Calculated properties

Crystal; Symmetry; Case; Method; Remark; Total magnetic moment per atom [Bohr magnetons per atom]; experiment
CsRbMnCl4; I4mm; (001)-layered antiferromagnetic order; PBE; -; 0.00; -
Co2LaTaN4; I-4m2; 6 GPa; WC; -; 0.55; -
V3GeSe8; -; nanosheet, +4.8% in-plane biaxial strain; PBE; -; 0.06; -
Tl2MnCoBr6; P-3m1; -; PBEsol; -; 0.79; -
RbAgVF6; Imma; -; PBE+U; -; 0.11; -
Fe4Ni; Fmmm; biaxially strained by +1% in the (001) plane; WC; -; 2.01; unstrained Fe0.8Ni0.2 (alloy): saturation moment per atom 2.22 μB
BaSrRuTiO6; P4_2/mmc; -; PBE; doubtful; 0.02; -
RuNi2Cu2; I4/mmm; -; vdW-DF-C09; -; 0.22; -
ramsdellite MnO2; Pnma; biaxially strained by +1.5% in the (001) plane; PBE; -; 0.00; -
ordered ReSe1.5Te0.5; P3m1; -; rSCAN; -; 0.09; -
CoAg; P-6m2; -; PBEsol; -; 0.88; -
FeCoPdNi; Pmm2; same cell size and shape as FePtPdNi; PBE; -; 1.44; unstrained Fe0.25Co0.25Ni0.25Pd0.25 (alloy, Fm-3m): saturation moment per atom 1.458 μB (50 K, isothermal magnetization curve)
Ag2MnSnS4; I-42m; +2% (001) biaxial strain, out-of-plane dimension fixed; PBEsol; -; 0.62; -
rhombohedral BiFeO3; -; 6 GPa; PBEsol+U; -; 0.00; BiFeO3 (perovskite): saturation moment per atom 0.01 μB (in a saturating field, 5 K, weak ferromagnetism of canted antiferromagnet, epitaxial film, SQUID magnetometry)
Fe3Pt2Ni3; P4mm; -; PBEsol; -; 1.38; -
Mn2GaAlSn2; P4mm; -; PBEsol; -; 0.70; -